How well do first-principles methods describe Sr2FeReO6 (I4/m)?

Net moment: calculated: r2SCAN 0.3 μB/atom | measured: 0.27 μB (saturation moment per atom, double perovskite, 4.2 K); 0.26 μB (saturation moment per atom, double perovskite, 4.2 K, at 5 T); 0.323 μB (saturation moment per atom, polycrystal, 4 K, extraction magnetometry at 30 T)